Computed values

PET-OMat-S (machine-learned potential) gives Zr4FeNi intermetallic in P4/mmm a cell volume per atom of 18 Å³ per atom.
SOGGA predicts that FePt5 intermetallic in Cmmm has a formation energy from the elements of -0.1 eV/atom.
LDA gives SiO2 in I41/amd (on the lattice of GeO2) a calculated E_gap of 3.5 eV. When unstrained SiO2 (amorphous, fused silica) is measured, the band gap is 9.0 eV (298 K).
HSE12s predicts that ordered Cs0.75K0.25LiO in P1 has a calculated E_gap of 2.9 eV.
SCAN predicts that AlNbO4 in P2/c (remark: doubtful: it includes the strain energy of another functional's geometry) has an energy relative to the C2/m phase of 14.34 meV per atom.
r²SCAN+rVV10 gives PdFe8 intermetallic in I4/mmm a calculated E_gap of 0.0 eV.
SOGGA11 predicts that Sn2TaNbO7 (tin tantalum niobium oxide) in Cm has a harmonic mean of the directional hole effective masses of 0.817 m₀.
r²SCAN+rVV10 gives Zr4RuPd intermetallic in P4/mmm a formation energy from the elements of -0.5 eV/atom.
r²SCAN predicts that PtNiSi (platinum nickel silicide) in P4/nmm has a phonon-limited in-plane resistivity ρab at 300 K of 9.364 μΩ·cm, an e-ph resistivity at 300 K (I ∥ c) of 11.80 μΩ·cm, an electron-phonon coupling parameter of 0.115 and a mean free path of electrons at 300 K of 29.86 nm. Measurements on PtNiSi (P-62m) find a resistivity of 273 μΩ cm (polycrystal, 300 K, four-probe).
LDA predicts that TiNbAu intermetallic in P4/nmm (+2.4% uniaxial strain parallel to [100]) has a mean density of states in a window of roughly ±0.2 eV centred on EF of 0.930 states/eV per atom.
PBEsol+DMFT predicts that La2Pd3Ge in R-3m has a long-time d-shell moment in the paramagnet (maximum over sites) of 0.016 μ_B, a highest instantaneous on-site magnetic moment of the d electrons of 0.755 μ_B and a quasiparticle mass enhancement factor m*/mb of 1.016.
HSE06 gives CdZn3Se4 in R3m a lowest zone-centre optic mode frequency (negative when imaginary) of 35.53 cm^-1.
LDA gives MgNb2Ru3 intermetallic in P4/mmm (remark: doubtful: it includes the strain energy of another functional's geometry) a formation energy from the elements of -0.3 eV/atom.
r²SCAN+rVV10 gives Bi2STeF2 in P3m1 a calculated Eg (direct) of 1.565 eV.
r²SCAN predicts that Li2TlAlSe2S2 in C2 has a calculated Eg (direct) of 1.498 eV.
HSEsol+SOC predicts that SrIn4Bi2 intermetallic in C2/m (at the lattice parameters of BaIn4Bi2) has a mean density of states in a window of roughly ±0.2 eV centred on EF of 0.475 states/eV per atom.